Computed values

ordered Cd0.8Hg0.2S (No. 186)
functional: PBEsol
volume per atom: 25.0 A^3/atom

PtNi2Fe3 (P3m1)
functional: PET-OMat-S (machine-learned potential)
volume per atom: 12.3 A^3/atom

Li2AgBi (No. 216)
functional: PBEsol
remark: doubtful
mean density of states in a window of roughly ±0.2 eV centred on E_F: 0.066 states/eV per atom

Cs4BaBr6 (R-3c), +3.6% uniaxial strain along [11-20], other dimensions held
functional: PBEsol
electron effective mass m*: 0.35 m_e

ordered Sn0.3Ge0.3Si0.4 (No. 44), uniaxial strain ε = +1.5% along [010]
functional: SevenNet-0 (machine-learned potential)
strain energy E_s: 0.929 meV/atom
stress along the uniaxial loading direction (positive for tension): 0.776 GPa

ordered MoTe1.5S0.5, two-dimensional crystal, +4.8% equibiaxial in-plane strain
functional: r2SCAN
remark: doubtful
CBM depth below vacuum: 4.34 eV

SnSi4C5 (Imm2), -0.5% biaxial strain in the (001) plane
functional: PBEsol
directionally averaged hole effective mass (harmonic mean): 0.581 m_e
strain energy E_s: 0.702 meV/atom
mean in-plane normal stress in the tension-positive convention: -1.936 GPa

ordered Hg0.5Zn0.5S (No. 156)
functional: HSE06
calculated E_g (direct): 1.369 eV

CdSnTe2 (No. 65), +4.5% [010]/[001] shear strain
functional: PBE
⟨d_NN⟩: 3.083 angstrom
min. Cd–1NN distance: 3.040 angstrom
maximum distance from Cd to its first-shell neighbors: 3.125 angstrom

WPCl (No. 187)
functional: rev-vdW-DF2
mean density of states in a window of roughly ±0.2 eV centred on E_F: 0.671 states/eV per atom

t-hafnia, under biaxial strain of -0.5% in the (001) plane
functional: SCAN
electron effective mass m*: 0.88 m_e

ordered Si0.5Sn0.5 (No. 51)
functional: PBE
lowest Γ-point phonon frequency excluding acoustic modes (imaginary reported as negative): 55.22 cm^-1

Fe3Co2Ni (No. 65)
functional: PBE
mean density of states in a window of roughly ±0.2 eV centred on E_F: 0.990 states/eV per atom
spin polarisation in the vicinity of the Fermi level: -72.40 %
maximum local spin moment: 2.738 μB

ZrVS2Se2 (No. 6), uniaxial strain ε = -1% along [001]
functional: PBE+D3(BJ)
total magnetic moment per atom: 0.18 μB per atom

orthorhombic lanthanum scandate (No. 62)
functional: r2SCAN
volume per atom: 13.3 A^3/atom
lab value: volume = 13.31 Å³/atom (diffraction)

Cu3TeS3Cl (No. 160), under biaxial strain of +1.6% in the (0001) plane
functional: PBE
calculated E_gap: 0.56 eV

Au (Fm-3m)
functional: PBEsol
mean density of states in a window of roughly ±0.2 eV centred on E_F: 0.283 states/eV per atom
average v_F: 13.39 10⁵ m/s
arithmetic mean of the Voigt and Reuss shear moduli: 24.75 GPa
Hill Young's modulus E_H: 70.94 GPa
elastic tensor component C11: 194.6 GPa
elastic tensor component C12: 167.2 GPa
lab value: shear modulus = 27 GPa (polycrystal, pure, annealed), Young's modulus = 78 GPa (isotropic), C11 = 190 GPa, C12 = 163.1 GPa (fcc, 300 K)

Fe3PtPd4Ni4 (No. 25), +0.75% [100]/[010] shear strain
functional: AM05
total magnetic moment per atom: 1.13 μB per atom

bcc magnesium
functional: r2SCAN
volume per atom: 22.4 A^3/atom
lab value: Mg (P63/mmc): volume = 23.79 Å³/atom (diffraction)

manganese(II) sulfide (MnS) (No. 166), at the lattice parameters of MnSe
functional: PBE0
calculated E_gap: 4.03 eV

RuPdNi2Ge4 (No. 6), +2.25% (100) biaxial strain, out-of-plane dimension fixed
functional: MACE-MPA-0 (machine-learned potential)
strain energy E_s: 11.44 meV/atom
mean in-plane normal stress in the tension-positive convention: 5.172 GPa

Lu2Fe17C3 (No. 166)
functional: PBE
maximum local spin moment: 2.600 μB

B7N4P3 (R3m), -0.75% biaxial strain in the (0001) plane
functional: PET-MAD-S 1.6 (machine-learned potential)
volume per atom: 8.2 A^3/atom

ordered AlTe0.5Se0.5 (No. 160)
functional: LDA
calculated E_gap: 0.72 eV